Formula & Space group & Case & Method & Result & measured \\
\hline
PrRh₂B₂ & Fddd & - & DFT-PBE & volume 15.0 Å³/atom & - \\
Na2Cd3Pb & P63/mmc & - & DFT (r2SCAN) & density 6.26 g/cm³; energy above competing phases 29 meV/atom; cohesive energy 1.51 eV/atom; states at Fermi level 0.33 per eV per atom & - \\
Li2LuYO4 & P21/m & - & PBEsol, Reuss's bound at 300 K & Reuss bulk modulus at 300 K by PBEsol 122.4 GPa & - \\
ordered Hg₀.₅Cd₀.₂₅Zn₀.₂₅Po & I4̄2m & - & r2SCAN+rVV10 & shear modulus 12 GPa; Young's modulus 33 GPa & - \\
Zr2Si & Pnma & no spin & DFT (r2SCAN) & calculated band gap 0.00 eV & Zr2Si (tetragonal, I4/mcm): band gap 0 eV (metallic, no gap) \\
Ti₉S₁₀ & P6̄m2 & - & DFT-PBE & largest atomic moment 0.37 μB; magnetisation 0.05 T; size of the spin polarisation at Fermi level 45 %; lead of parallel spins over the best other order 0.0 meV per magnetic atom & - \\
K₂PbS₃ & Cc & spin polarisation off & r2SCAN+rVV10 & volume 30.0 Å³/atom & - \\
MoFeGe3 & P-4c2 & - & DFT (r2SCAN) & formation energy 0.11 eV/atom & - \\
Ti₂O₃F & Amm2 & - & r2SCANh & calculated band gap 1.07 eV & - \\
PNH₃Cl₃ & Cm & - & r2SCAN+D4 & density 1.82 g/cm³; energy above competing phases 129 meV/atom & - \\
IrTeI & Pmmn & - & r2SCAN+D4 & formation energy -0.23 eV/atom & - \\
zinc blende AlAs & F4̄3m & - & DFT (r2SCAN) & bulk modulus 76 GPa & bulk modulus 74 GPa (X-ray diffraction in a diamond anvil cell) \\
MgBe2H6 & Ibam & - & hybrid DFT (HSE06) & calculated band gap 6.28 eV & - \\
AsTeCl & P63mc & - & r2SCAN+rVV10 & volume 26.8 Å³/atom & - \\
LiScCl₂ & P6₃/mmc & - & r2SCAN+rVV10 & density 2.97 g/cm³; cohesive energy 3.86 eV/atom & - \\
Rb2LiInI6 & Fm-3m & - & r2SCAN+rVV10 & formation energy -1.17 eV/atom & - \\
MnP-type FeP & Pnma & - & DFT (r2SCAN) & density 6.36 g/cm³; energy above competing phases -74 meV/atom; cohesive energy 4.47 eV/atom; states at Fermi level 0.10 per eV per atom & density 6.07 g/cm³ (orthorhombic) \\
ordered K₁.₅Na₀.₅BeF₄ & P3̄m1 & - & G0W0@r2SCAN & least direct gap by G0W0 from r2SCAN 12.24 eV; excess of the least direct gap over the band gap by G0W0 from r2SCAN 0.07 eV & - \\
K4Li2HgS4 & C2/m & - & r2SCAN+rVV10 & volume 26.2 Å³/atom & - \\
CoPdP & P6̄2m & - & DFT-PBE & density 8.80 g/cm³; energy above competing phases 101 meV/atom; cohesive energy 4.58 eV/atom; states at Fermi level 0.32 per eV per atom & - \\
PbMgF₆ & R3 & - & hybrid DFT (HSE06) & calculated least direct gap 5.35 eV & - \\
Sr2RuTaO6 & C2/m & - & DFT (r2SCAN) & formation energy -2.75 eV/atom & - \\
ScCo₄As₂ & P4₂/mnm & - & DFT (r2SCAN) & formation energy -0.43 eV/atom & - \\
TlCuS & Pnma & - & r2SCAN+rVV10 & formation energy -0.35 eV/atom & TlCuS (P4/nmm): formation enthalpy -88.31 kJ/mol (298 K, EMF of cells with a Cu+ solid electrolyte) \\
Cd₄GaSbTe₄ & R3m & - & r2SCAN+D3 & density 5.74 g/cm³; energy above competing phases 28 meV/atom & - \\
LiNiRuO4 & Imma & - & r2SCAN+U & density 5.15 g/cm³; energy above competing phases 7 meV/atom; states at Fermi level 0.08 per eV per atom & - \\
ReF₄ & C2/m & spin polarisation off & DFT (r2SCAN) & volume 15.9 Å³/atom & - \\
KLiFeS₂ & Cm & - & DFT (r2SCAN) & net magnetic moment 0.00 μB/atom & - \\
Rb₂HgSnTe₄ & I4̄2m & - & HSEsol & net magnetic moment 0.00 μB/atom & - \\
KBiFe₂O₅ & P3 & - & r2SCAN+U & density 5.23 g/cm³; energy above competing phases 79 meV/atom & - \\
NaMgCl₃ & R3̄ & - & DFT (r2SCAN) & formation energy -2.13 eV/atom & - \\
V₂Rh₃PtGe₂ & P4̄m2 & - & DFT-PBE & net magnetic moment 0.00 μB/atom & - \\